Simulation summary

At the r²SCAN level, perovskite CuRbF$_3$ in I4/mcm shows a largest atomic magnetic moment of 0.72 μ_B, a μ_0M_s of 0.00 T and an energy by which FM order is favored over the best competing order of -58.7 meV per magnetic atom.

At the a test of r2SCAN+rVV10's magnetic order (no splitting calculated) level, TaRb$_2$Br$_6$ in I4/mmm shows an average altermagnetic splitting ⟨ΔE⟩ from HSE06 of 0.000 eV.

At the r2SCAN+rVV10 level, Cr$_3$SBr$_7$ in P3m1 shows a largest atomic magnetic moment of 2.79 μ_B, a μ_0M_s of 0.39 T and an energy by which FM order is favored over the best competing order of 1 meV per magnetic atom.

At the r²SCAN level, Sr2LaVO6 in Cmc21 shows a cell volume per atom of 16 Å3/atom.

According to r2SCAN+rVV10, CdSe in Cmcm has a cell volume per atom of 25 Å3/atom. In the lab, CdSe (P63mc) shows a volume of 28.05 Å³/atom (diffraction).

At the HSE level, Ga$_2$HgO$_2$Se$_2$ in P2$_1$ shows a calculated band-gap energy of 1.3 eV.

According to r²SCAN, SnAuCe in F$\bar{4}$3m has a magnetic moment per atom of 0.0 μB per atom.

According to r2SCAN+rVV10, BeCs$_2$HBr$_3$ in P2$_1$/c has a crystal density of 3.87 g cm⁻³, an E$_{hull}$ (compound itself excluded from the hull) of 64 meV per atom and a cohesive energy per atom of 3.17 eV per atom.

At the HSE level, LiN3 in C2/m shows a calculated band-gap energy of 5.0 eV.

According to DD-r2SCANH with spin-orbit coupling, cubic perovskite SrSiO$_3$ has a calculated band-gap energy of 6.4 eV.

According to r2SCAN+U, MnF$_3$ in C2/c has a cell volume per atom of 13 Å3/atom. When it is measured, the volume is 12.55 Å³/atom (diffraction).

According to mBJ, Cs2Ca3Ge8 in R-3 has a calculated E$_g$^dir − E$_g$ (mBJ) of 0.00 eV.

At the GGA-PBE level, V$_7$B$_6$S$_6$ in P$\bar{3}$1m shows a crystal density of 4.53 g cm⁻³, an E$_{hull}$ (compound itself excluded from the hull) of 26 meV per atom, a cohesive energy per atom of 5.78 eV per atom and a DOS(E$_F$) of 0.38 per eV per atom.

At the r2SCAN, on the structure from r2SCAN level, Tl$_3$BS$_3$ in C2/c shows a high-frequency dielectric constant calculated with r2SCAN of 6.56.

At the GGA-PBE level, HfNBr in Pmmn shows a cell volume per atom of 24 Å3/atom. Experiment gives it a volume of 21.12 Å³/atom (diffraction).

According to r²SCAN, Mg$_3$Na$_2$Cl$_8$ in R$\bar{3}$m has a crystal density of 2.19 g cm⁻³, an E$_{hull}$ (compound itself excluded from the hull) of 1 meV per atom and a cohesive energy per atom of 3.50 eV per atom.

At the G0W0@r2SCAN level, InKSe$_2$ in R$\bar{3}$m (start: r²SCAN) shows a minimum direct band gap E$_g$ (G0W0 on r2SCAN) of 2.54 eV and an offset of the smallest direct gap above the band gap in G0W0 starting from r2SCAN of 0.18 eV. As measured, InKSe2 (C2/c) has an optical gap of 2.71 eV (at an unstated temperature, from a Tauc plot of absorption, on a film).

According to HSE, MgScTa2N5 in Cm has a calculated band-gap energy of 1.7 eV.

At the r2SCAN0 level, cubic MoLiCsO$_4$ shows a formation energy from the elements of -2.2 eV per atom.

At the r2SCAN linear response, Monte Carlo level, MnYRbTe$_3$ in Cmcm shows an antiferromagnetic ordering temperature T_N from linear-response exchange parameters of 93 K.

According to r²SCAN, IrHgF$_6$ in R$\bar{3}$ has a crystal density of 7.36 g cm⁻³, an E$_{hull}$ (compound itself excluded from the hull) of -53 meV per atom and a cohesive energy per atom of 3.25 eV per atom.

At the r2SCAN+rVV10 level, BiP$_6$F$_3$ in P$\bar{1}$ shows a cell volume per atom of 18 Å3/atom.

According to G0W0@r2SCAN (with r2SCAN's spin-orbit coupling added), PdCl$_2$ in C2/m has a calculated lowest direct G₀W₀ quasiparticle gap including SOC of 2.97 eV and a calculated minimum direct gap minus fundamental gap from G0W0 with spin-orbit coupling of 0.48 eV.

According to GGA-PBE, Zr$_2$Al$_2$O$_5$S$_2$ in I4/mmm has a B$_0$ of 161 GPa.